AcVAsO₆ (P312, trigonal) by r2SCAN+U => modulus of the oxygen nuclear quadrupole coupling e²Qq/h 4.72 MHz, highest nuclear quadrupole resonance frequency of oxygen 1.38 MHz
Ir₆Zn₅Sn (Immm, orthorhombic) by r²SCAN => electronic density of states at the Fermi level N(E_F) 0.28 per eV per atom
Ag₃Zn₂Al₃ (P1̄, triclinic) by r²SCAN => abs. cross section per particle volume (small sphere in water, 400–700 nm) 11 μm²/μm³, abs. cross section per particle volume (small sphere in water, 700–1350 nm) 2.0 μm²/μm³
Ga₆Al₇ (C2/m, monoclinic) by r²SCAN => abs. cross section per particle volume (small sphere in water, 400–700 nm) 2.7 μm²/μm³, abs. cross section per particle volume (small sphere in water, 700–1350 nm) 0.78 μm²/μm³
BaSrCu2 (P-6m2) by r2SCAN+rVV10 => reflection dip wavelength λ_dip 440 nm, dip reflectivity R_dip 41 %
RbAuSe (Cmcm) by r2SCAN+rVV10 => mean atomic volume 31.3 Å³/atom [experiment: volume = 31.76 Å³/atom (diffraction)]
C₁₁H₁₁BrN₂O₂ (P2₁, monoclinic) by r2SCAN+rVV10 => mean atomic volume 10.2 Å³/atom
Cs3Cd2F7 (I4/mmm) by r²SCAN => valence-band separation E_v1 − E_v2 0.00 eV
MnCu₆Ga₂ (C2/m, monoclinic) by r²SCAN => mean atomic volume 13.1 Å³/atom
LaSc₃Cu₈ (P3m1, trigonal) by r²SCAN => imaginary part of the interband dielectric function at 0.5 eV 91, imaginary part of the interband dielectric function at 0.75 eV 57, imaginary part of the interband dielectric function at 1 eV 39, imaginary part of the interband dielectric function at 1.25 eV 30, imaginary part of the interband dielectric function at 1.5 eV 24, imaginary part of the interband dielectric function at 2 eV 15
La₂Rh₆GeB (Pmmn, orthorhombic) by r²SCAN => imaginary part of the interband dielectric function at 3 eV 15, imaginary part of the interband dielectric function at 5 eV 8.2
AgMnIn₂Te₄ (Fmm2, orthorhombic) by r2SCAN+rVV10 => net spin moment 0.59 μB per atom
Pd7AsP2 (I4/mmm) by r²SCAN => mean atomic volume 15.2 Å³/atom
RuIrZn6 (Pmm2), 193Ir Mössbauer spectrum by r²SCAN => chemical isomer shift of Ir relative to iridium metal -0.56 mm/s
Ta₁₄V (P4₂/mnm, tetragonal) by r²SCAN => principal component of the electric field gradient at the vanadium site 1.51 ×10²¹ V/m², asymmetry parameter η of the V EFG tensor 0.80, modulus of the vanadium nuclear quadrupole coupling e²Qq/h 1.89 MHz, highest nuclear quadrupole resonance frequency of vanadium 0.378 MHz
Sc₄Rh₂Zn (R3̄m, rhombohedral) by r²SCAN => plasma frequency ω_p 3.74 eV, r.m.s. Fermi speed 3.85 ×10⁵ m/s, λ × ρ_0 14.1 ×10⁻¹⁶ Ω m², minimum plasma frequency 3.60 eV, largest intraband plasma frequency 3.81 eV, best-axis ρλ 13.7 ×10⁻¹⁶ Ω m²
CsLiHfF6 (P-31c) by r²SCAN => ab-plane effective electron mass 0.58 m₀, effective electron mass in the c direction 0.66 m₀
La₃Pd₃Cu₂ (Cmcm, orthorhombic) by r²SCAN => plasma frequency ω_p 2.24 eV, r.m.s. Fermi speed 2.86 ×10⁵ m/s, λ × ρ_0 31.0 ×10⁻¹⁶ Ω m², minimum plasma frequency 1.79 eV, largest intraband plasma frequency 2.70 eV, best-axis ρλ 22.0 ×10⁻¹⁶ Ω m²
SrMnBr₄ (Cccm, orthorhombic) by r2SCAN+U+rVV10 => effective electron mass in the c direction 0.66 m₀, electron mass parallel to the a-axis 18 m₀
Re₅Co₂P₁₂ (Pnnm, orthorhombic) by r²SCAN => maximum ρλ over the transport axes 103 ×10⁻¹⁶ Ω m²
Mg₂In₄Ga (P1, triclinic) by r²SCAN => plasma frequency ω_p 6.18 eV, r.m.s. Fermi speed 9.45 ×10⁵ m/s, λ × ρ_0 12.9 ×10⁻¹⁶ Ω m², minimum plasma frequency 5.75 eV, largest intraband plasma frequency 6.45 eV, best-axis ρλ 12.2 ×10⁻¹⁶ Ω m²
Mg₆ZnIn₃ (P2₁/m, monoclinic) by r²SCAN => maximum ρλ over the transport axes 14.2 ×10⁻¹⁶ Ω m²
Hf₄PdAg (P4/mmm, tetragonal) by r²SCAN => imaginary part of the interband dielectric function at 3 eV 17, imaginary part of the interband dielectric function at 5 eV 8.9
CaSiTeO₆ (P312, trigonal) by r²SCAN => valence-band separation E_v1 − E_v2 0.02 eV
Y₅Co₂Bi (I4/mcm, tetragonal) by r²SCAN => modulus of the bismuth nuclear quadrupole coupling e²Qq/h 47.4 MHz, highest nuclear quadrupole resonance frequency of bismuth 7.86 MHz
ScZr₂Pd₉ (P4/mmm, tetragonal) by r²SCAN => optical dielectric constant (real part, 633 nm) 34, imaginary part of the relative permittivity at 633 nm 39
RbNbB₂O₆ (Pmn2₁, orthorhombic) by r²SCAN => C11 141 GPa, C12 24.5 GPa, C13 23.7 GPa, C22 99.9 GPa, C23 27.3 GPa, C33 66.1 GPa
Ta₃Pt₄ (I4/mmm, tetragonal) by r²SCAN => E_form -0.73 eV atom⁻¹
NpH₃ (neptunium trihydride) (Cmc2₁, orthorhombic) by r²SCAN => effective density of states in the valence band at room temperature 1.7e+21 per cm³, VB1–VB2 splitting in the spin channel of the VBM 0.00 eV, ΔE to VB top of opposite spin 0.05 eV
La₆OsI₁₀ (P1̄, triclinic) by r2SCAN+rVV10 => modulus of rigidity 9.6 GPa, elastic modulus (E) 24.3 GPa, Poisson's coefficient ν 0.26, calculated density 5.36 g/cm³, bulk modulus of elasticity 16.6 GPa, A^U 1.3
Cu₃AsSeS₃ (Cm, monoclinic) by r²SCAN => modulus of rigidity 33.1 GPa, elastic modulus (E) 86.9 GPa, Poisson's coefficient ν 0.31, calculated density 4.84 g/cm³, bulk modulus of elasticity 77.6 GPa, A^U 0.81
ScPd₅Zn₂ (I4/mmm, tetragonal) by r²SCAN => 3d-projected local density of states at the Fermi level per eV per scandium atom 0.53, 4d-projected local density of states at the Fermi level per eV per palladium atom 0.17, 3d-projected local density of states at the Fermi level per eV per zinc atom 0.012